Calculated properties

At the DFT-r2SCAN level, Mn2ZnCoGe2 [P-6m2] shows a calculated bandgap of 0.00 eV.
At the DFT-PBEsol level, Zn7S4Se3 [R3m] (+1.2% equibiaxial strain in (0001)) shows a calculated bandgap of 1.31 eV.
At the PBE0@PBE level, ordered AlP0.875As0.125 [Pmm2] shows a calculated bandgap of 2.87 eV.
At the HSE06@PBE level, sinoite (disilicon dinitride oxide) (+2% axial strain along [100] at fixed cross-section) shows a calculated bandgap of 6.16 eV.
According to DFT-PBE, ordered Cs0.5Rb0.5PbI3 [P4/mmm] (external pressure of 1.5 GPa) has a calculated bandgap of 1.02 eV.
According to DFT-PBEsol, hcp metallic silver (-1.2% equibiaxial strain in (0001)) has a calculated bandgap of 0.00 eV. Experiment gives unstrained Ag (Fm-3m) a band gap of 0 eV (a metal, no gap).
At the optB88-vdW level, Hf3ZrO8 [P-4m2] shows a calculated bandgap of 4.33 eV.
According to DFT-r2SCAN, W2MoO9 [Cmmm] has a calculated bandgap of 0.52 eV.
According to DFT-r2SCAN, Ta2VN3 [P-6m2] has a calculated bandgap of 0.00 eV.
According to HSEsol, a two-dimensional crystal of ZrSSe (same cell size and shape as SnSSe) has a calculated bandgap of 1.30 eV.
According to DFT-PBE, ScNbO4 [P-4m2] (at 9 GPa) has a calculated bandgap of 1.87 eV. As measured, ScNbO4 (monoclinic wolframite-type, P2/c) at ambient pressure has a band gap of 4.8 eV (powder, UV-vis diffuse reflectance).
At the DFT-PBE level, ordered Ga1.5Al0.5O3 [Cm] shows a calculated bandgap of 2.74 eV. Experimentally, Ga1.5Al0.5O3 (alloy, monoclinic beta, C2/m) has a band gap of 5.15 eV (film, XPS energy loss onset).